Magnéli phase V5O9 in P-1 / r2SCANh / volume: 10.1 Å3/atom [experiment: volume 10.09 Å³/atom (diffraction)]
NiPt2Te2(010) surface in Ibam, orthorhombic, non-spin-polarized / r2SCAN+rVV10 / E_surf: 0.39 J m-2
Nb4NiGa(211) surface in P4/mcc, tetragonal / RPBE / RPBE adsorption energy of H: -0.878 eV / ΔE_CO* (RPBE): -2.40 eV / relative adsorption energy Ead(H) − Ead(CO) at the RPBE level: 1.52 eV
Gd2CuO4(102) surface in I4/mmm, tetragonal / DFT-r2SCAN (remark: may be polar) / E_surf: 1.17 J m-2
Sr3GeN3 in R-3, rhombohedral / DFT-HSE06 / calculated band-gap energy: 0.79 eV
Fe3Al3Sn2(001) surface in P-1, triclinic / DFT-r2SCAN / vacuum work function: 4.29 eV
LaNiAg(170) surface in Cmcm, orthorhombic, non-spin-polarized / DFT-r2SCAN / vacuum work function: 3.25 eV
GaSiSe in R-3m, rhombohedral / r2SCAN+D4 / net magnetic moment μ: 0.00 Bohr magnetons per atom
Tc2Co3Ga in Cmmm, orthorhombic / DFT-r2SCAN / formation energy: 0.01 eV per atom
InGa3Sb4 in P-43m, cubic / r2SCAN+rVV10 / net magnetic moment μ: 0.00 Bohr magnetons per atom
CsDyCdSe3 in Cmcm, orthorhombic / DFT-HSE06 / ρ_calc: 5.52 g/cm³ / energy relative to the most stable decomposition products: -5 meV per atom [experiment: density 5.755 g/cm³ (orthorhombic, 153 K, X-ray density)]
PtSi3P2 in P1, triclinic / DFT-r2SCAN / ρ_calc: 5.50 g/cm³ / cohesive energy: 4.85 eV per atom